Simulation summary

GeSi5 (space group P2/m), Sb substituting for Ge, 1 in 4 by PBE -> lattice constant a 6.802 Å, lattice constant b 3.927 Å, lattice constant c 9.578 Å, mean distance from the doped site to its 4 nearest neighbours 2.586 Å, change in volume per atom 1.457 %
NaS<sub>2</sub> (space group #122), S-site Se (4-fold site), 1 out of 16 by PBE -> lattice constant a 9.728 Å, lattice constant c 11.99 Å, mean distance from the doped site to its nearest neighbour 2.277 Å, change in volume per atom 1.231 %
GaAlNAs (space group Pm), S substituting for As (next to 3 Al and 1 Ga), 12.5% S by PBEsol -> lattice constant a 5.761 Å, lattice constant b 3.571 Å, lattice constant c 6.186 Å, mean distance from the doped site to its 4 nearest neighbours 2.418 Å, change in volume per atom -0.280 %
CrAuS2 (space group R-3m, rhombohedral) by PBE -> lattice constant a 3.552 Å, lattice constant c 21.35 Å, density 6.684 g/cm³, mean distance to the nearest neighbour 2.334 Å, shortest distance between two atoms 2.312 Å; vs experimental value: a = 3.502, c = 21.531 Å (powder X-ray diffraction)
LaAl<sub>2</sub>Pb<sub>2</sub> (space group #164) by PBE -> lattice constant a 4.965 Å, lattice constant c 6.794 Å
SnGeSSe (space group #160), Se-site P, 14.3% P doping by PBEsol -> lattice constant a 3.967 Å, lattice constant c 19.57 Å, mean distance from the doped site to its 6 nearest neighbours 2.709 Å, change in volume per atom -2.419 %
Mo<sub>2</sub>STe<sub>3</sub> (space group #156), Te-site As (site 2 of 3), 1 out of 12 by rev-vdW-DF2 -> lattice constant a 3.423 Å, lattice constant c 13.48 Å, mean distance from the doped site to its 3 nearest neighbours 2.541 Å, change in volume per atom -1.851 %
CdSn<sub>5</sub>O<sub>6</sub> (space group #25), Sn-site Bi (site 2 of 3), 1 out of 10 by PBE -> lattice constant a 3.877 Å, lattice constant b 11.61 Å, lattice constant c 4.879 Å, mean distance from the doped site to its 4 nearest neighbours 2.250 Å, change in volume per atom -1.969 %
Al<sub>2</sub>Te<sub>3</sub> (space group #146) by r2SCAN+D3(BJ) -> lattice constant a 7.232 Å, lattice constant c 20.87 Å
YZrCl2 (space group R3m) by PBE+D3(BJ) -> lattice constant a 3.533 Å, lattice constant c 27.31 Å, density 4.237 g/cm³, mean distance to the nearest neighbour 2.687 Å, mean spacing of the layers 9.103 Å
HfTiSi<sub>4</sub> (space group #12) by PBEsol -> lattice constant a 15.61 Å, lattice constant b 3.592 Å, lattice constant c 7.195 Å, density 6.281 g/cm³, mean distance to the nearest neighbour 2.510 Å, β of the conventional cell 117.4 °
ZrNiSi<sub>2</sub> (space group #31) by PBEsol -> lattice constant a 3.848 Å, lattice constant b 5.639 Å, lattice constant c 5.173 Å, density 6.097 g/cm³, mean distance to the nearest neighbour 2.442 Å, shortest distance between two atoms 2.343 Å
Pd4Al3Ge (space group R3) by PBE -> lattice constant a 6.987 Å, lattice constant c 8.501 Å
GeSi<sub>2</sub>N<sub>4</sub> (space group #141), N-site C, 1 out of 16 by r²SCAN -> lattice constant a 5.592 Å, lattice constant c 7.935 Å, mean distance from the doped site to its 4 nearest neighbours 1.917 Å, change in volume per atom 1.117 %
B3 AlSb, Al-site In, 1 out of 16 by PBEsol -> lattice constant a 6.189 Å, mean distance from the doped site to its 4 nearest neighbours 2.796 Å, change in volume per atom 1.002 %
HZn2PO5 (space group P-1), Cu substituting for Zn (site 1 of 2), 1 in 8 by PBEsol -> lattice constant a 5.551 Å, lattice constant b 5.625 Å, lattice constant c 6.510 Å, mean distance from the doped site to its 5 nearest neighbours 2.027 Å, change in volume per atom -0.234 %
Ga6N3AsP2 (space group P31m), Zn substituting for Ga (next to 3 N), 16.7% Zn by LDA -> lattice constant a 5.938 Å, lattice constant c 5.973 Å, mean distance from the doped site to its 3 nearest neighbours 2.134 Å, change in volume per atom -1.783 %
purple plague (Al2Au) (space group Fm-3m), Zn substituting for Au, 1 in 8 by PBEsol -> lattice constant a 5.987 Å, mean distance from the doped site to its 8 nearest neighbours 2.586 Å, change in volume per atom -0.645 %
ScZnAlO4 (space group R3m) by PBEsol -> lattice constant a 3.214 Å, lattice constant c 25.23 Å, density 4.444 g/cm³, mean distance to the nearest neighbour 1.924 Å, shortest distance between two atoms 1.856 Å
beta-AlGaO<sub>3</sub> (space group #12), Al-site Zn, 25% Zn doping by PBE -> lattice constant a 12.46 Å, lattice constant b 3.054 Å, lattice constant c 5.788 Å, mean distance from the doped site to its 4 nearest neighbours 1.936 Å, change in volume per atom 2.770 %
Hf<sub>5</sub>C<sub>2</sub>N<sub>3</sub> (space group #12), Hf-site W (site 3 of 3), 10% W doping by PBEsol -> lattice constant a 10.62 Å, lattice constant b 3.207 Å, lattice constant c 7.822 Å, mean distance from the doped site to its 6 nearest neighbours 2.262 Å, change in volume per atom -1.618 %
YScN2 (space group P-1) by LDA -> lattice constant a 3.283 Å, lattice constant b 5.697 Å, lattice constant c 8.674 Å
As<sub>2</sub>SeS<sub>2</sub>, two-dimensional (2D) nanosheet by PBE (remark: doubtful) -> lattice constant a 4.615 Å
SrCuSb (space group #194) by r²SCAN -> lattice constant a 4.514 Å, lattice constant c 8.896 Å; vs experimental value: a = 4.527, c = 8.752 Å (powder, X-ray diffraction)
Sc2AlN3 (space group Immm), Ti substituting for Sc, 1 in 10 by PBE -> lattice constant a 3.068 Å, lattice constant b 4.438 Å, lattice constant c 9.198 Å, mean distance from the doped site to its 6 nearest neighbours 2.146 Å, change in volume per atom -1.575 %
CdSiO<sub>3</sub> (space group #12) by PBE -> lattice constant a 13.92 Å, lattice constant b 2.994 Å, lattice constant c 6.062 Å, density 4.988 g/cm³, mean distance to the nearest neighbour 1.757 Å, β of the conventional cell 96.54 °; vs experimental value: CdSiO3 (monoclinic, P21/c): density = 5.1 g/cm³ (298 K)
SnGeSeTe (space group Pmm2), under -0.75% of biaxial strain in the (001) plane (on the ordered crystal's own axes) by PBEsol -> lattice constant a 4.122 Å, lattice constant b 5.866 Å, lattice constant c 4.490 Å
TiS<sub>2</sub> (space group #164) by PBE+D3(BJ) -> lattice constant a 3.360 Å, lattice constant c 5.501 Å, density 3.457 g/cm³, mean distance to the nearest neighbour 2.410 Å, mean spacing of the layers 5.501 Å; vs experimental value: a = 3.4, c = 5.69 Å (CdI2 type), density = 3.21 g/cm³ (polycrystal)
Li<sub>2</sub>NbBiO<sub>6</sub> (space group #146) by PBEsol -> lattice constant a 5.345 Å, lattice constant c 14.31 Å
rutile MoO<sub>2</sub> (space group #136) by PBE -> lattice constant a 4.670 Å, lattice constant c 3.200 Å, density 6.087 g/cm³, mean distance to the nearest neighbour 2.013 Å, shortest distance between two atoms 2.013 Å; vs experimental value: a = 4.847, c = 2.814 Å (diffraction); MoO2 (monoclinic (distorted rutile), P21/c): density = 6.5 g/cm³
MgZn<sub>3</sub>O<sub>4</sub> (space group #121), Zn-site Ni (site 1 of 2), 1 out of 12 by PBEsol -> lattice constant a 4.570 Å, lattice constant c 9.019 Å, mean distance from the doped site to its 4 nearest neighbours 1.946 Å, change in volume per atom -0.177 %
Ni<sub>2</sub>B (space group #140) by PBEsol -> lattice constant a 4.920 Å, lattice constant c 4.208 Å, density 8.358 g/cm³, mean distance to the nearest neighbour 2.108 Å, shortest distance between two atoms 2.104 Å; vs experimental value: a = 4.989, c = 4.246 Å (CuAl2 type, X-ray powder diffraction), density = 8.03 g/cm³ (X-ray)